Crystal & Symmetry & Case & Functional & Remark & Result & expt. \\
\hline
monoclinic In$_3$Se$_2$S & Cm & - & r²SCAN & - & calculated direct gap E$_g$,dir 0.853 eV & - \\
ZrTi2CoSi4 & Pmm2 & - & PET-OMat-S (machine-learned potential) & - & formation energy -0.47 eV atom⁻¹ & - \\
HfGeSiO6 & P2 & - & GGA-PBEsol & - & V/N 18.0 Å³/atom & - \\
monoclinic Ni$_4$SiGe$_3$ & Pm & - & r²SCAN & - & formation energy -0.31 eV atom⁻¹ & - \\
monoclinic Tl$_2$SnGeCl$_6$ & Pm & - & r²SCAN & - & mean distance between the thallium site and the 7 closest atoms 3.359 Å & - \\
rutile-type cobalt(II) fluoride & - & (001) biaxial strain, ε = +1.6% & HSE03 & - & magnetic moment 1.00 μB/atom & - \\
trigonal H$_2$CdO$_2$ & P$\bar{3}$m1 & - & DFT-LDA & without LO-TO splitting & highest-frequency Γ mode without LO–TO splitting 3501 cm⁻¹ & highest zone-centre phonon 3607 cm⁻¹ (powder, infrared absorption) \\
hexagonal MnRuAs & P$\bar{6}$2m & (0001) biaxial strain, ε = -3% & GGA-PBEsol & - & DOS near E$_F$ (about ±0.2 eV) 0.653 states/eV per atom; spin polarization near the Fermi level 8.05 %; max. atomic spin moment m$_s$ 3.308 μB; energy difference ΔE with respect to the unstrained lattice 25.56 meV atom⁻¹; mean biaxial stress (tension positive) -9.333 GPa & - \\
Cs2MgH2F2 & I4/mmm & -3% uniaxial strain along [001] & DFT-LDA & - & energy difference ΔE with respect to the unstrained lattice 2.352 meV atom⁻¹; uniaxial stress (tension positive) -1.521 GPa & - \\
hexagonal Ta$_2$Nb$_2$CrWN$_6$ & P$\bar{6}$ & - & PET-OMat-S (machine-learned potential) & - & lowest ω$_{opt}$(Γ) (< 0 if imaginary) 139.8 cm⁻¹ & - \\
Zn$_2$SSe & - & 2D form & GGA-PBEsol & - & lowest ω$_{opt}$(Γ) (< 0 if imaginary) 53.34 cm⁻¹ & - \\
ordered Rb0.5Li1.5O & P-3m1 & - & GGA-PBE & without LO-TO splitting & highest-frequency Γ mode without LO–TO splitting 872 cm⁻¹ & - \\
CsW2N6 & Fd-3m & at 2.5 GPa & GGA-PBE & - & V/N 16.8 Å³/atom & - \\
tetragonal Ga$_4$AlAs$_5$ & I$\bar{4}$ & - & GGA-PBEsol & - & hole conductivity effective mass (directional harmonic mean) 0.106 m_0 & - \\
Li2Si2O5 & Ccc2 & - & GGA-PBE & - & calculated band gap 5.19 eV & - \\
monoclinic zinc metagermanate & C2/m & - & MACE-MPA-0 (machine-learned potential) & - & bulk modulus 136 GPa & - \\
monoclinic HfMo$_3$N$_4$ & C2/m & +1.2% uniaxial deformation along [100] & GGA-PBE & - & V/N 10.6 Å³/atom & - \\
orthorhombic Li$_4$Mn$_3$In$_3$O$_{12}$ & F222 & - & PBE+U & - & V/N 11.4 Å³/atom & - \\
orthorhombic GaAlAsSb & Pmm2 & - & DFT-LDA & - & V/N 25.1 Å³/atom & - \\
2H-germanium carbide & - & initial structure: wurtzite & HSEsol & - & calculated direct gap E$_g$,dir 3.965 eV & - \\
wurtzite InSb & P63mc & - & r²SCAN & - & bulk modulus 43 GPa & InSb (F-43m): bulk modulus 47.3 GPa \\
hexagonal SiGa & P6$_3$mc & - & GGA-PBE & - & V/N 22.3 Å³/atom & - \\
GaAl3As3Sb & Imm2 & - & PET-OMat-S (machine-learned potential) & - & V/N 25.2 Å³/atom & - \\
monoclinic MnZn$_2$O$_3$ & Cm & - & DFT-LDA & - & magnetic moment 0.00 μB/atom & - \\
rhombohedral ZrNbO$_4$ & R$\bar{3}$m & - & DFT-LDA & - & DOS near E$_F$ (about ±0.2 eV) 0.909 states/eV per atom & - \\
zincblende cadmium oxide & - & (001) biaxial strain, ε = +1.5% & DFT-LDA & - & calculated band gap 0.00 eV & unstrained CdO (rock-salt, Fm-3m): band gap 0.8 eV (298 K, indirect) \\
10H-zinc sulfide & P6$_3$mc & (10$\bar{1}$0) biaxial strain, ε = -3% & Stillinger-Weber (force field) & - & energy difference ΔE with respect to the unstrained lattice 14.28 meV atom⁻¹; mean biaxial stress (tension positive) -4.448 GPa & - \\
PtNiSi & F-43m & +1.5% biaxial strain in the (110) plane & vdW-DF2 & - & DOS near E$_F$ (about ±0.2 eV) 0.497 states/eV per atom; average Fermi velocity 5.830 10⁵ m/s & - \\
rhombohedral Sn$_3$Si$_2$Ge$_5$ & R3m & -0.8% uniaxial deformation along [0001] & MACE-MPA-0 (machine-learned potential) & - & V/N 25.8 Å³/atom & - \\
trigonal TaNbC & P3m1 & (11$\bar{2}$0) biaxial strain, ε = +3% & SevenNet-l3i5 (machine-learned potential) & - & V/N 14.7 Å³/atom & - \\
monoclinic Fe$_4$Co$_2$PtNi & C2/m & (001) biaxial strain, ε = +2% & GGA-PBE & - & DOS near E$_F$ (about ±0.2 eV) 0.957 states/eV per atom; spin polarization near the Fermi level -66.63 %; max. atomic spin moment m$_s$ 2.690 μB; energy difference ΔE with respect to the unstrained lattice 11.04 meV atom⁻¹; mean biaxial stress (tension positive) 6.843 GPa & - \\
trigonal AgNiPdSn & P3m1 & - & r²SCAN & doubtful: it includes the strain energy of another functional's geometry & formation energy 0.20 eV atom⁻¹ & - \\